DFT results

Ag$_2$Al in Cmmm by EAM (force field) (remark: doubtful: it relaxed to a cell whose proportions differ from the given one's by over 8%; without LO-TO splitting) → highest zone-center phonon 244 cm⁻¹
chalcopyrite CuAlTe$_2$, at 1 GPa by PBEsol (remark: without LO-TO splitting) → highest zone-center phonon 323 cm⁻¹
ordered Zn$_{0.5}$Cd$_{0.25}$Hg$_{0.25}$S$_{0.75}$Se$_{0.25}$ in Amm2 by LDA (remark: without LO-TO splitting) → highest zone-center phonon 321 cm⁻¹
InSnAs in F-43m by PBEsol+D3(BJ) (remark: doubtful; without LO-TO splitting) → highest zone-center phonon 103 cm⁻¹
ordered Ba$_{0.5}$Sr$_{0.5}$Zn$_2$ in P6/mmm by PBEsol (remark: without LO-TO splitting) → highest zone-center phonon 154 cm⁻¹
ordered Mg$_{0.5}$Cd$_{0.5}$Sc$_4$Zr in I4/mmm, +0.8% biaxial strain in the (110) plane by PBEsol (remark: without LO-TO splitting) → highest zone-center phonon 255 cm⁻¹
CIN in R3m, at 4 GPa by rVV10 (remark: without LO-TO splitting) → highest zone-center phonon 2147 cm⁻¹; vs lab value: CIN (R3m) at ambient pressure: highest zone-centre phonon 2172 cm⁻¹ (78 K, Raman)
Cs3Li3As2 in R-3m by MACE-MPA-0 (machine-learned potential) (remark: without LO-TO splitting) → highest zone-center phonon 466 cm⁻¹
ordered In$_{0.4}$Al$_{0.6}$N in R3m by r2SCAN (remark: without LO-TO splitting) → highest zone-center phonon 847 cm⁻¹
Rh$_5$Zn in P4/mmm, +2.4% biaxial strain in the (001) plane by PBEsol (remark: without LO-TO splitting) → highest zone-center phonon 239 cm⁻¹
Na2SnF6 in P-31m by PBEsol (remark: without LO-TO splitting) → highest zone-center phonon 550 cm⁻¹
La$_2$Ni$_4$ZnGe$_3$ in P$\bar{4}$m2, on the lattice of La2Rh4ZnGe3 by r2SCAN (remark: without LO-TO splitting) → highest zone-center phonon 191 cm⁻¹
Ta$_4$NbW in C2/m by PET-OMAD-S (machine-learned potential) (remark: without LO-TO splitting) → highest zone-center phonon 199 cm⁻¹
Li2CdI4 in I-42m by r2SCAN (remark: without LO-TO splitting) → highest zone-center phonon 288 cm⁻¹
PSeCl in P3m1 by rVV10 (remark: without LO-TO splitting) → highest zone-center phonon 363 cm⁻¹
MoPt$_2$Au$_2$ in P$\bar{3}$m1 by MACE-MPA-0 (machine-learned potential) (remark: without LO-TO splitting) → highest zone-center phonon 162 cm⁻¹